Calculated properties

[LDA] Li2GeBr4 (I4/mmm): calculated lowest direct bandgap = 1.093 eV
[r²SCAN] Ni4Zr3Si3Ge (Imm2): unit cell dimension a = 3.864 Å, unit-cell parameter b = 12.76 Å, c = 6.399 Å, calculated density = 7.003 g/cm3, mean distance to the closest neighbouring atom = 2.456 Å, d_min(Ge–first shell) = 2.411 Å
[PBEsol] Sr2CaMgCl8 (Cmmm), +2% biaxial strain in the (100) plane, other dimensions held: E_strained − E_unstrained = 4.473 meV per atom, average in-plane stress (tensile positive) = 1.499 GPa
[evGW0@r2SCAN] gamma-InSe (R3m): calculated lowest direct bandgap = 1.433 eV [lab value: smallest direct gap 1.35 eV (rhombohedral)]
[LDA] SnCoLa5 (P4/mmm): density of states within about 0.2 eV of the Fermi energy = 1.327 states/eV per atom
[mBEEF] GeO (Pmma): lowest photon energy hν with α ≥ 10 μm⁻¹ = 0.706 eV, R(589 nm) = 15.56 %, refractive index at 589 nm = 1.927, optical extinction coefficient at a wavelength of 589 nm = 0.749, refractive index at 193 nm = 2.243, optical extinction coefficient at a wavelength of 193 nm = 1.216 [lab value: GeO (amorphous): refractive index 1.78]
[MACE-MPA-0 (machine-learned potential)] Sb8O8Te3S (P4/mmm): min. optical phonon freq. at Γ (imag. as negative) = -98.29 cm^-1
[r²SCAN] SrZn3Ga (I4mm), +0.75% biaxial strain in the (110) plane: calculated band gap = 0.0 eV
[SCAN] Tl2SCl4Br2 (I4/mmm): effective mass of electrons = 0.57 mₑ
[rVV10] C (R-3m), uniaxial [0001] strain of +0.5%: volume per atom = 9 Å³/atom [lab value: unstrained C (Fd-3m): volume 5.67 Å³/atom (diffraction)]
[HSE06] Pb3Te4 (C2/m): min. optical phonon freq. at Γ (imag. as negative) = 21.93 cm^-1
[r²SCAN] HfTa2SiC3 (R3m): ΔH_f = -0.5 eV atom⁻¹
[LDA] GaAlN2 (P-3m1) (remark: doubtful: it includes the strain energy of another functional's geometry): ΔH_f = -1.2 eV atom⁻¹
[SevenNet-0 (machine-learned potential)] Cu7W6 (R-3m), uniaxial [1-100] strain of +3%: volume per atom = 13 Å³/atom
[HSE12] MoHfS2Te2 (P-6m2): calculated band gap = 0.0 eV
[PBEsol] Si5Ge6C (P3m1): R(589 nm) = 42.67 %, refractive index at 589 nm = 4.670, optical extinction coefficient at a wavelength of 589 nm = 0.660, refractive index at 193 nm = 0.871, optical extinction coefficient at a wavelength of 193 nm = 2.664
[MS0] Zr4Pd4In2BiSb (I-4), +1.5% biaxial strain in the (001) plane: calculated band gap = 0.5 eV
[LDA] CrGa (Fd-3m): largest atomic spin magnetic moment = 1.919 μB
[PBEsol+D3(BJ)] C6H2Br2N2O (P2_12_12_1): calculated band gap = 2.0 eV
[PBEsol] PtHfGe (Pnma), (010)-plane biaxial strain: +1.5%, cell clamped out of plane: E_strained − E_unstrained = 9.835 meV per atom, average in-plane stress (tensile positive) = 6.113 GPa
[r²SCAN] GaAlZn4O7 (P6_3/mmc), -1.5% (0001) biaxial strain: unit cell dimension a = 3.118 Å, c = 33.37 Å, calculated density = 5.560 g/cm3, mean distance to the closest neighbouring atom = 1.932 Å, d_min(Zn–first shell) = 1.944 Å, distance from zinc to the furthest atom in its first coordination sphere = 1.976 Å
[PBEsol+DMFT] ZnFeO2 (Pmmm): largest paramagnetic-state d-shell local moment at long times = 3.846 μB, maximum equal-time d-shell moment = 3.866 μB
[r2SCAN+D3(BJ)] NO2 (P-1): calculated lowest direct bandgap = 2.848 eV
[PET-MAD-S 1.6 (machine-learned potential)] ZnBeSi2P4 (Ama2): volume per atom = 18 Å³/atom